formula	symmetry	system	method	formation energy [eV atom⁻¹]	observed
TaMn2	P63/mmc	-	DFT-PBEsol	-0.2	formation enthalpy = -43 kJ/mol (give or take 0.026, by direct synthesis calorimetry)
Cs3CaCu4(SO4)8	P1	-	r2SCAN+U	-1.6	-
CuBeGaSe3	No. 20	-	HSE06+D3	-0.7	-
Re3Fe13	Amm2	-	DFT (r2SCAN)	0.1	-
Rb6PdSi2	R-3m	-	DFT (r2SCAN)	0.1	-
Ba3FeTa2O9	P-3m1	-	DFT (r2SCAN)	-3.1	-
ordered Sn0.2Ge0.8Te0.8S0.2	No. 160	-	vdW-DF-cx	-0.2	-
GdCu5	P6/mmm	-	DFT (r2SCAN)	-0.2	-
Ba3CuAg	C2/m	-	r2SCAN+rVV10	-0.1	-
Ho2O2Se	No. 164	-	r2SCAN+rVV10	-3.5	-
Ba2Sr2As2O	No. 139	-	DFT (r2SCAN)	-1.9	-
Hf7Cu10	No. 64	-	DFT (r2SCAN)	-0.2	-
Rb4LuBi(IO3)10	No. 5	-	r2SCANh	-0.8	-
hexagonal Tb(OH)3	P63/m	-	DFT (r2SCAN)	-2.1	-
Mn2Ge3O8	No. 12	-	r2SCAN+U	-2.0	-
Cr3MnGa2	No. 99	-	DFT (r2SCAN)	-0.1	-
tolovkite (IrSbS)	P213	-	r2SCAN+rVV10	-0.6	-
CsNaSn	P-3m1	-	r2SCAN+rVV10	-0.2	-
Chevrel-phase lanthanum molybdenum sulfide	-	-	DFT (r2SCAN)	-1.1	-
Hf2Al3	No. 43	-	DFT-PBEsol	-0.4	-
Pt15CuSi8	I-4m2	-	DFT (r2SCAN)	-0.7	-
Ag2GaBSe4	No. 82	-	HSEsol	-0.4	-
Hf32BC32	No. 160	spin-paired calculation	DFT (r2SCAN)	-1.0	-
ordered Cd0.5Zn0.5SiAs2	No. 82	-	r2SCAN+rVV10	-0.2	-
RbAlSiO4	No. 62	spin-paired calculation	DFT (r2SCAN)	-3.0	-
BiCo2O6	No. 162	-	DFT-PBEsol	-1.1	-
Rh4GaSi3	R3	-	DFT (r2SCAN)	-0.8	-
Bi3In5Se12	No. 230	-	HSE06+D3	-0.5	-
NiZnSb2	No. 164	-	DFT (r2SCAN)	-0.1	-
Ti2VSi2	No. 127	-	DFT (r2SCAN)	-0.7	-
Zr48CoSi15	P1	-	DFT (r2SCAN)	-0.6	-
Hf5Re4Cu	No. 123	-	DFT (r2SCAN)	-0.3	-